Relaxed structures from a DFT study of B on W's site in WS2 (P63/mmc)

They can include metastable forms and reference structures, such as a clean host or a free molecule. Learned potentials proposed many of the starting structures, and made any amorphous part.

A periodic cell (BS36W17, charge -1, net moment 2 μB), relaxed in DD-RSH-CAM:
54
Lattice="9.5115 0 0 4.7557 8.2372 0 0 0 12.4942" pbc="T T T"
S 1.674 0.889 1.45
S 4.862 0.971 1.522
S 3.162 3.703 1.469
S 6.353 3.673 1.516
S 9.496 3.817 1.454
S 4.731 6.475 1.517
S 7.972 6.475 1.474
S 11.157 6.538 1.522
S 8.485 1.282 2.171
W 3.181 1.851 2.987
W 4.742 4.609 3.041
W 11.08 4.638 2.987
W 7.904 4.656 3.01
W 6.364 7.325 3.007
W 9.53 7.376 3.061
W 6.335 1.899 3.161
W 12.695 7.344 3.16
B 9.267 1.729 3.902
S 1.443 0.974 4.469
S 9.455 3.572 4.474
S 3.125 3.68 4.541
S 4.701 0.961 4.632
S 6.33 3.757 4.614
S 4.794 6.416 4.612
S 11.067 6.399 4.632
S 7.932 6.456 4.592
S 7.86 0.916 4.864
S 3.174 1.831 7.786
S 6.342 1.835 7.788
S 9.521 1.834 7.787
S 4.759 4.575 7.786
S 7.933 4.577 7.786
S 11.1 4.574 7.785
S 6.347 7.324 7.786
S 9.515 7.323 7.786
S 12.689 7.318 7.786
W 1.595 0.92 9.341
W 4.764 0.921 9.338
W 7.937 0.921 9.331
W 3.179 3.665 9.338
W 6.351 3.667 9.338
W 9.52 3.666 9.341
W 4.767 6.411 9.338
W 7.936 6.411 9.338
W 11.106 6.411 9.336
S 3.176 1.83 10.892
S 6.351 1.829 10.887
S 9.513 1.829 10.891
S 4.761 4.577 10.889
S 7.931 4.576 10.89
S 11.101 4.578 10.889
S 6.346 7.323 10.89
S 9.519 7.323 10.888
S 12.687 7.326 10.885

A periodic cell (BS36W17, net moment 3 μB), relaxed in DD-RSH-CAM with forces of up to 0.12 eV/Å left:
54
Lattice="9.5115 0 0 4.7557 8.2372 0 0 0 12.4942" pbc="T T T"
S 1.677 0.844 1.462
S 4.859 0.917 1.529
S 3.145 3.649 1.49
S 6.348 3.62 1.545
S 9.494 3.788 1.459
S 4.719 6.432 1.546
S 7.972 6.438 1.481
S 11.148 6.501 1.53
S 8.437 1.212 2.154
W 3.187 1.789 3.006
W 7.903 4.628 3.015
W 11.068 4.61 3.005
W 6.37 7.275 3.015
W 4.729 4.559 3.065
W 9.527 7.333 3.081
W 6.307 1.829 3.191
W 12.662 7.293 3.19
B 9.234 1.672 3.905
S 1.426 0.934 4.482
S 9.448 3.52 4.486
S 3.105 3.626 4.556
S 6.331 3.706 4.628
S 4.787 6.373 4.628
S 7.923 6.409 4.614
S 4.684 0.903 4.67
S 11.048 6.351 4.667
S 7.836 0.862 4.887
S 3.173 1.833 7.815
S 6.341 1.837 7.817
S 9.52 1.836 7.815
S 4.759 4.578 7.815
S 7.932 4.579 7.814
S 11.1 4.576 7.815
S 6.346 7.325 7.815
S 9.515 7.325 7.815
S 12.689 7.319 7.817
W 1.595 0.923 9.368
W 4.764 0.923 9.366
W 7.937 0.923 9.36
W 3.179 3.668 9.366
W 6.351 3.67 9.366
W 9.521 3.668 9.368
W 4.767 6.413 9.367
W 7.935 6.414 9.366
W 11.107 6.413 9.365
S 3.175 1.832 10.917
S 6.35 1.832 10.914
S 9.513 1.832 10.917
S 4.762 4.579 10.916
S 7.93 4.579 10.916
S 11.101 4.58 10.916
S 6.346 7.325 10.917
S 9.518 7.325 10.914
S 12.687 7.329 10.914

A periodic cell (BS36W17, net moment 1 μB), relaxed in DD-RSH-CAM with forces of up to 0.26 eV/Å left:
54
Lattice="9.5115 0 0 4.7557 8.2372 0 0 0 12.4942" pbc="T T T"
S 1.665 0.825 1.482
S 3.138 3.648 1.471
S 6.334 3.629 1.526
S 9.473 3.785 1.482
S 4.721 6.418 1.527
S 7.949 6.424 1.483
S 11.16 6.507 1.548
S 4.873 0.927 1.553
S 8.511 1.255 2.21
W 3.157 1.773 2.983
W 7.874 4.609 3.034
W 11.037 4.596 2.982
W 6.341 7.258 3.034
W 4.716 4.552 3.052
W 9.52 7.328 3.071
W 6.351 1.873 3.17
W 12.719 7.306 3.169
B 9.278 1.694 3.956
S 1.449 0.9 4.512
S 3.082 3.615 4.524
S 9.433 3.552 4.513
S 4.697 0.916 4.625
S 6.3 3.707 4.637
S 4.772 6.348 4.637
S 7.923 6.408 4.61
S 11.064 6.357 4.629
S 7.861 0.873 4.893
S 3.174 1.833 7.815
S 6.34 1.837 7.816
S 9.519 1.835 7.814
S 4.757 4.577 7.817
S 7.931 4.579 7.814
S 11.101 4.577 7.814
S 6.346 7.324 7.816
S 9.515 7.325 7.815
S 12.688 7.318 7.816
W 1.594 0.922 9.366
W 4.764 0.923 9.365
W 7.936 0.923 9.358
W 3.177 3.667 9.367
W 6.35 3.669 9.366
W 9.52 3.668 9.366
W 4.766 6.413 9.367
W 7.936 6.414 9.366
W 11.106 6.413 9.364
S 3.174 1.83 10.917
S 6.349 1.831 10.912
S 9.512 1.831 10.913
S 4.759 4.578 10.914
S 7.931 4.579 10.914
S 11.098 4.58 10.915
S 6.346 7.326 10.915
S 9.518 7.325 10.913
S 12.685 7.329 10.912
